First-principles data

Within GGA-PBEsol, Sb2Se3 (R-3m, #166) (under 2 GPa pressure) (remark: doubtful) is found to have a density of states within about 0.2 eV of the Fermi level of 0.433 states/eV per atom.
Within MACE-MPA-0 (machine-learned potential), CuMn7O8 (P4/mmm, #123) (same cell size and shape as Mg7CuO8) is found to have a shear modulus (Hill average) of 69.31 GPa, a Young's modulus (Hill average) of 191.4 GPa, an elastic constant C11 of 375.9 GPa, an elastic constant C12 of 203.4 GPa, an elastic constant C13 of 219.6 GPa and an elastic constant C33 of 373.1 GPa.
GeHgO6Te (P312, #149) was studied in r2SCAN meta-GGA, where its formation energy equals -1.2 eV/atom.
BiLi3O4 (I-42m, #121) was studied in WC (remark: doubtful), where its hole mass (harmonic mean over directions) equals 1.045 m_e.
Sb4TiZr3 (P-3m1, #164) was studied in GGA-PBEsol, where its density of states within about 0.4 eV of the Fermi level equals 0.541 states/eV per atom, its highest zone-centre vibration of the computed cell equals 257.4 cm⁻¹ and its energy relative to the P3m1 order equals 2.776 meV/atom.
monoclinic InO4Ta (biaxially strained by -1% in the (001) plane) was studied in GGA-PBEsol, where its energy relative to the unstrained cell equals 2.427 meV/atom and its mean in-plane stress, positive in tension equals -2.983 GPa.
Mg2Pb5S5Se2 (R3m) was studied in GGA-PBEsol (remark: doubtful: the gap is so narrow that the bands may be crossed or inverted), where its calculated band gap equals 0.1 eV.
AlCu2GaO4 (P-6m2, #187) was studied in AM05, where its formation energy equals -1.8 eV/atom.
Within rev-vdW-DF2, C6H3I3 (P2_12_12_1, #19) is found to have a calculated band gap of 2.7 eV.
Se7O6F30 (R-3) was studied in r2SCAN meta-GGA, where its mean electron effective mass equals 1.79 m_e.
AlGaTe2 (Cm, #8) was studied in rVV10 (remark: without LO-TO splitting), where its highest zone-center phonon frequency equals 358 cm-1.
C13H11Br2N2Sb (Cm, #8) (biaxially strained by +1% in the (001) plane) was studied in DFT-LDA (remark: doubtful: the cell may not be fully relaxed), where its hole mass (harmonic mean over directions) equals 6.753 m_e.
Al2GeLa2Pb3 (P3m1, #156) (under uniaxial strain of +0.8% in the [11-20] direction) was studied in HSE06 hybrid DFT, where its calculated band gap equals 0.0 eV.
Within GGA-PBEsol, Ag2Hf5Ta (P-4m2, #115) is found to have a volume of 19 Å³/atom.
Within r2SCAN meta-GGA, CRu6Sc2 (Fm-3m, #225) is found to have a volume of 14 Å³/atom.
Within GGA-PBEsol, EuMgAl3 (I-4m2) is found to have a density of states within about 0.2 eV of the Fermi level of 0.915 states/eV per atom, a spin polarisation near the Fermi level of 71.23 %, a shear modulus (Hill average) of 39.37 GPa, a Young's modulus (Hill average) of 95.53 GPa, an elastic constant C11 of 88.09 GPa and an elastic constant C12 of 37.73 GPa.
Within WC, GeTe2 (I-42d) is found to have a shear modulus (Hill average) of 16.66 GPa, a Young's modulus (Hill average) of 40.55 GPa, an elastic constant C11 of 37.08 GPa, an elastic constant C12 of 9.08 GPa, an elastic constant C13 of 21.48 GPa and an elastic constant C33 of 44.79 GPa.
YRh2B2C (I4/mmm) (at 20 GPa) was studied in TM, where its density of states within about 0.2 eV of the Fermi level equals 0.312 states/eV per atom.
ZnSe (R3m) was studied in PET-MAD-S 1.6+D3(BJ) (machine-learned potential), where its volume equals 22 Å³/atom. When ZnSe (F-43m) is measured, the volume is 22.76 Å³/atom (diffraction).
Within GW (G₀W₀@HSE06), nitronium nitrate (N2O5) (under 2 GPa pressure) is found to have a calculated smallest direct gap of 6.217 eV.
CSi5 (P3m1, #156) was studied in GFN1-xTB (tight binding), where its volume equals 18 Å³/atom.
Within TASK, InS (Pnnm) (+1.12% shear strain between [010] and [100]) is found to have a median energy of the optical transitions of 5.577 eV.
Within DFT-LDA, a two-dimensional (2D) nanosheet of CdSeSnTe (+2% in-plane biaxial strain) (remark: doubtful: the smearing may have much effect on the result; without LO-TO splitting) is found to have a highest zone-center phonon frequency of 184 cm-1.
Within DFT-LDA, PtS6VZr (P3m1, #156) (same cell size and shape as HfZrPtS6) is found to have a density of states within about 0.2 eV of the Fermi level of 0.394 states/eV per atom, a spin polarisation near the Fermi level of 77.60 % and a largest spin moment on one atom of 1.180 μB.
fcc Ti was studied in r2SCAN meta-GGA, where its volume equals 17 Å³/atom. As measured, Ti (P63/mmc) has a volume of 17.66 Å³/atom (diffraction).
Al5Ir6Zn (Cmmm, #65) was studied in PET-MAD-S 1.6 (machine-learned potential), where its shear modulus (Hill average) equals 128.2 GPa, its Young's modulus (Hill average) equals 321.3 GPa, its Poisson's ratio (Hill average) equals 0.253, its longitudinal speed of sound in a polycrystal equals 5.275 km/s, its transverse speed of sound in a polycrystal equals 3.033 km/s and its elastic Debye temperature equals 421.8 K.
GeHf3Si2Zr3 (P-62m, #189) was studied in r2SCAN meta-GGA, where its lattice constant a equals 7.382 Å, its lattice constant c equals 3.732 Å, its density equals 8.844 g/cm³, its mean distance to the nearest neighbour equals 2.779 Å, its shortest distance from Si to its first shell of neighbours equals 2.766 Å and its longest distance from Si to its first shell of neighbours equals 2.916 Å.
NiS6Ti3 (R-3, #148) (biaxially strained by +0.8% in the (0001) plane) was studied in PET-MAD-S 1.6 (machine-learned potential), where its energy relative to the unstrained cell equals 1.192 meV/atom and its mean in-plane stress, positive in tension equals 1.393 GPa.
Within GW (G₀W₀@HSE06), beta-acetonitrile (C2H3N) (Cmc2_1, #36) (under 6 GPa pressure) is found to have a calculated band gap of 9.5 eV.
CsNaPdSi2 (P-6m2, #187) was studied in r2SCAN meta-GGA (remark: doubtful), where its static dielectric constant equals 12.
MoSeTe (Cm, #8) (biaxially strained by -1.5% in the (100) plane) was studied in rev-vdW-DF2, where its energy relative to the unstrained cell equals 6.072 meV/atom and its mean in-plane stress, positive in tension equals -2.792 GPa.
Within GGA-PBEsol, Ga3InSe4Te2 (Cm, #8) is found to have a volume of 28 Å³/atom.